DFT results

Crystal	Space group	Case	observed	Method	Average volume per atom [Å³/atom]
orthorhombic NiPtSi2	No. 26	(010) plane strained biaxially by +1%	-	PET-OMat-S (machine-learned potential)	14
orthorhombic TeMoO6	No. 63	-	-	DFT-PBE	14
trigonal Pb3Pd2	No. 164	-	-	DFT-PBEsol	23
stannite-type CFTSe	-	(001) plane strained biaxially by +1.5%	-	SevenNet-l3i5 (machine-learned potential)	24
orthorhombic GeSi2O6	No. 21	at 4 GPa	-	DFT-PBEsol	14
orthorhombic InScYN3	No. 44	(001) plane strained biaxially by -2.4%	-	DFT-PBEsol	12
Ga2AlP3	P63mc	-	-	DFT-PBEsol	20
Bi2CrIrO6	P4mm	-	-	SevenNet-0 (machine-learned potential)	13
rhombohedral ordered Cd0.8Hg0.2S	No. 160	-	-	Stillinger-Weber (force field)	25
Ni2GeSi	Pmc21	+2% biaxial strain in the (010) plane	-	DFT-PBEsol	13
tetragonal HgMnPb2O4	No. 123	at 2.5 GPa	-	PET-OMat-S (machine-learned potential)	17
ZrOSe	P4/nmm	-	-	RPBE	15
cubic AlTiBi2O6	No. 225	-	-	DFT-PBE	12
hexagonal TiTaN2	No. 174	(0001) plane strained biaxially by +1.5%	-	DFT-PBEsol	11
cubic ZnCuBe4	No. 216	-	-	PET-OMat-S (machine-learned potential)	9
hexagonal OsBC	No. 187	-	-	DFT (LDA)	9
CuAu-ordered In0.5Ga0.5P	-	-	-	GFN1-xTB (tight binding)	24
Zn2SSe	P-4m2	-	-	DFT-PBEsol	21
hexagonal Mo3TiTe8	No. 187	-	-	r2SCAN+rVV10	26
tetragonal IrMgBaO4	No. 107	-	-	DFT-PBEsol	13
HfSiC2	R3m	-	-	AM05	13
orthorhombic Ga5InAs6	No. 25	-	-	GFN1-xTB (tight binding)	24
trigonal Hf6CO	No. 149	-	-	DFT-r2SCAN	18
orthorhombic Ir3RhO8	No. 65	(001) plane strained biaxially by -1%	-	DFT (LDA)	10
hexagonal Sc2YLaO6	No. 187	+1% axial strain in the [1-100] direction	-	DFT-PBE	15
hexagonal PtHf3	No. 194	-	-	DFT-r2SCAN	20
monoclinic MnCa3O4	No. 12	-	-	PET-OMat-S+D3(BJ) (machine-learned potential)	13
diamond-cubic germanium	No. 227	-	volume = 22.64 Å³/atom (298 K, diffraction)	r2SCAN+rVV10	23
TiSiC2	P63mc	-0.8% biaxial strain in the (11-20) plane	-	PET-MAD-S 1.6+D3(BJ) (machine-learned potential)	11
orthorhombic Al4MoNb	No. 22	at 15 GPa	-	MACE-MPA-0 (machine-learned potential)	15
tetragonal AuLuSSe	No. 109	-	-	PET-MAD-S 1.6 (machine-learned potential)	22
YB2C2	P4/mbm	-	-	PET-OMat-S (machine-learned potential)	10